ordered Ga0.25Al0.75P0.5As0.5 [P3m1] / GGA-PBEsol (remark: without LO-TO splitting) / highest zone-center phonon: 430 cm⁻¹
ZnGe2HfO5 [P3m1] / rVV10 / volume: 15.2 Å³ per atom
HfTaC2 [C2/m], atomic ordering with C2/m symmetry / PET-OMAD-S (machine-learned potential) / bulk modulus: 268 GPa
CaZnO2 [R3m], R3m ordered phase, 38% dissimilar pairs / r2SCAN+D3(BJ)-ATM / formation energy: -2.36 eV per atom
HfNb2GeO8 [Cm] / AM05 / volume: 14.0 Å³ per atom
ordered W0.5Mo0.5SSe [P-6m2] / PBE+D3(BJ) / electron effective mass: 0.50 electron masses
delta-hafnium mononitride / DFT-LDA / bulk modulus: 303 GPa; vs experiment: bulk modulus 306 GPa (rock salt)
Ga5AlN6 [P3m1] / GGA-PBE / static dielectric constant: 10.5
B1 strontia / PBE+D3 / elastic constant C44: 53.89 GPa; vs experiment: C44 56 GPa (single crystal, single-crystal ultrasonics)
Fe5Mo3 [Im-3m] / GGA-PBEsol / density of states within about 0.2 eV of the Fermi level: 1.032 states/eV per atom / spin polarisation near the Fermi level: 46.36 % / largest spin moment on one atom: 2.504 μB
BaHgFeAs2 [F222] / PET-OMat-S (machine-learned potential) / shear modulus (Hill average): 16.66 GPa / Young's modulus (Hill average): 44.71 GPa / highest zone-centre vibration of the computed cell: 171.8 cm⁻¹ / Poisson's ratio (Hill average): 0.342 / longitudinal speed of sound in a polycrystal: 3.076 km/s / transverse speed of sound in a polycrystal: 1.508 km/s
Hf2Ag [I4/mmm], 6 GPa / GGA-PBEsol / density of states within about 0.2 eV of the Fermi level: 0.410 states/eV per atom / mean Fermi velocity: 4.908 10⁵ m/s
ScTiO3 [R-3c] / GGA-PBE / magnetic moment: 0.20 μB per atom
ordered CsCl0.5Br0.5 [R-3m] / GGA-PBEsol / volume: 43.8 Å³ per atom
Cd3Zn3S5Se [P3m1], +2% uniaxial strain parallel to [11-20] / GGA-PBEsol / lattice constant a: 3.970 Å / lattice constant c: 19.60 Å / density: 4.728 g/cm³ / mean distance to the nearest neighbour: 2.382 Å / shortest distance from Zn to its first shell of neighbours: 2.307 Å / longest distance from Zn to its first shell of neighbours: 2.452 Å
Y2ScInN4 [R3m], +1.5% shear strain between [1-100] and [0001] / GGA-PBEsol / computed smallest direct gap: 1.414 eV
AgGaSeTe [P4mm] / optB88-vdW (remark: doubtful: it includes the strain energy of another functional's geometry) / formation energy: 0.09 eV per atom
BiFeO3 (BFO) [R3c], under biaxial strain of -1.5% in the (0001) plane / GGA-PBEsol (remark: not the ground state) / computed band gap: 0.00 eV
ordered MgS0.8Se0.2 [Imm2] / SevenNet-0+D3(BJ) (machine-learned potential) / formation energy: -1.44 eV per atom
CuF2 (cupric fluoride) [Pbca], +1% strain along the [100] axis, no transverse cell relaxation / LDA+U / magnetic moment: 0.00 μB per atom
GaSc3O6 [R-3], 6 GPa / GGA-PBE / lattice constant a: 5.258 Å / lattice constant c: 14.46 Å / density: 4.324 g/cm³ / mean distance to the nearest neighbour: 2.024 Å / shortest distance from Ga to its first shell of neighbours: 2.012 Å / longest distance from Ga to its first shell of neighbours: 2.012 Å
HfZrO3Se [Pmm2] / GGA-PBEsol (remark: doubtful) / hole mass (harmonic mean over directions): 0.672 m_e
4H-zinc(II) sulfide [P63mc], under biaxial strain of -1.5% in the (0001) plane / GGA-PBE / computed band gap: 2.08 eV; vs experiment: unstrained ZnS (4H, P63mc): band gap 3.85 eV
Cd2HgS3 [P3m1] / GGA-PBEsol / volume: 25.0 Å³ per atom
Ni4B3 [Pnma], under biaxial strain of -1.6% in the (010) plane / GGA-PBEsol / volume: 8.1 Å³ per atom; vs experiment: unstrained Ni4B3 (Pnma): volume 8.36 Å³/atom (diffraction)
ordered Hf0.5Zr0.25Ti0.25O2 [P-4m2], 1.5 GPa / GGA-PBE / computed smallest direct gap: 2.316 eV
Ta2NbSi6 [C222] / GGA-PBE / formation energy: -0.51 eV per atom
ordered Hf0.5Zr0.5Se2 [P-3m1], +2.25% (0001) biaxial strain, out-of-plane dimension fixed / HSE06@PBE / computed band gap: 1.10 eV
Heusler Cu2CoSn / optB86b-vdW / density of states within about 0.2 eV of the Fermi level: 0.812 states/eV per atom / mean Fermi velocity: 3.745 10⁵ m/s / spin polarisation near the Fermi level: -43.84 % / largest spin moment on one atom: 0.852 μB
Cu4BiAs3S4 [Pm], under biaxial strain of -1.6% in the (001) plane / SevenNet-l3i5 (machine-learned potential) / volume: 20.6 Å³ per atom
W3Re [Immm], +0.8% uniaxial strain along [010] / SCAN / density of states within about 0.2 eV of the Fermi level: 0.586 states/eV per atom / mean Fermi velocity: 6.695 10⁵ m/s
W6PtCu [Pm-3] / GGA-PBEsol / volume: 15.1 Å³ per atom